CdIn4P4Se (R3m, #160) by hybrid DFT (HSE06) -> formation energy -0.41 eV/atom
MoWGe4 (Cmmm, #65), 6 GPa by DFT (PBEsol) -> softest optical mode frequency at q = 0 (negative if unstable) 127.8 cm⁻¹
Nb3AlC (Pm-3m) by hybrid DFT (HSE06) (remark: doubtful: it includes the strain energy of another functional's geometry) -> formation energy -0.28 eV/atom
In2SiGeO7 (P2_1, #4) by MACE-MPA-0+D3(BJ) (machine-learned potential) -> Hill shear modulus 53.12 GPa, VRH Young's modulus 139.7 GPa, largest normal-mode wavenumber at the simulation cell's Brillouin-zone center 1059 cm⁻¹, VRH Poisson's ratio 0.315, polycrystalline longitudinal sound velocity 6.093 km s⁻¹, aggregate shear-wave velocity VS 3.169 km s⁻¹
LaBiAl2O6 (I4mm, #107) by DFT (PBEsol) -> volume 10.8 A^3/atom
strontium mononitride (C2/m, #12) by DFT (PBEsol) -> formation energy -0.62 eV/atom
gallium (Cmcm, #63), 6 GPa by DFT (PBEsol) (remark: without LO-TO splitting) -> maximum zone-center phonon frequency (no LO-TO splitting) 226 cm⁻¹ [experimental value: Ga (Cmce) at ambient pressure: highest zone-centre phonon = 246 cm⁻¹ (Raman scattering)]
CoBiTe (Pmn21) by DFT (r2SCAN) -> formation energy -0.05 eV/atom
TaGeAs (P3_212, #153) by HSE12s -> theoretical band gap 0.00 eV
HfTiCu (I4mm, #107), uniaxial strain ∥ [100]: -1.5% by DFT (PBEsol) -> theoretical band gap 0.00 eV
ZrV2S4Se2 (P-3m1), -1.5% biaxial strain in the (0001) plane by rVV10 -> total magnetic moment per atom 0.22 μB/atom
Cs2TlCl3 (Immm, #71), +1.5% isotropic strain within the (001) plane by hybrid DFT (HSE06) (remark: without LO-TO splitting) -> maximum zone-center phonon frequency (no LO-TO splitting) 121 cm⁻¹